Q: What does r2SCAN+D4 give for SiHBr3 [P2_12_12_1]?
A: The atomic volume is 28.9 Å³/atom.

Task: estimate the r2SCAN+rVV10 result for MgSrLiN2 [P3m1].
Answer: atomic volume 13.7 Å³/atom

Task: estimate the r2SCAN+rVV10 result for Zr2Mn4BeN2 [I4mm].
Answer: atomic volume 12.8 Å³/atom

Q: What does r2SCAN+rVV10 give for Li2CO3 [C2/m]?
A: The atomic volume is 9.9 Å³/atom.
Experimentally, Li2CO3 (C2/c) has a volume of 9.74 Å³/atom (diffraction).

Task: estimate the r2SCAN+rVV10 result for TaCsSe3 [Cmc2_1].
Answer: atomic volume 30.2 Å³/atom

Q: What does r²SCAN give for ordered Cs0.5Li0.5PO3 [I-42m]?
A: The atomic volume is 16.5 Å³/atom.
Experimentally, Cs0.5Li0.5PO3 (Fdd2) has a volume of 15.28 Å³/atom (diffraction).

Task: estimate the r²SCAN result for RhTl2F5 [P4/mmm].
Answer: atomic volume 19.0 Å³/atom

Q: What does r²SCAN give for GdZrSb [I4/mmm]?
A: The atomic volume is 25.9 Å³/atom.

Task: estimate the r2SCAN+U result for Ni3Cu2O8 [C2/m].
Answer: atomic volume 10.4 Å³/atom

Task: estimate the r²SCAN result for AuCaSi [P-6m2].
Answer: atomic volume 21.3 Å³/atom

Q: What does r²SCAN give for CoNi3Li3O8 [R-3m]?
A: The atomic volume is 8.7 Å³/atom.

Q: What does r²SCAN give for L21 AlCrCo2?
A: The atomic volume is 11.4 Å³/atom.

Q: What does r2SCAN+rVV10 give for Ga2NiSe4 [P-3m1]?
A: The atomic volume is 22.5 Å³/atom.

Q: What does r2SCAN+rVV10 give for Pt2W3Ta11Se2 [P4mm]?
A: The atomic volume is 17.5 Å³/atom.

Q: What does GGA-PBE give for La3AuI3 [P21/m]?
A: The atomic volume is 38.2 Å³/atom.

Task: estimate the r²SCAN result for LiMnPdSi [F-43m].
Answer: atomic volume 13.3 Å³/atom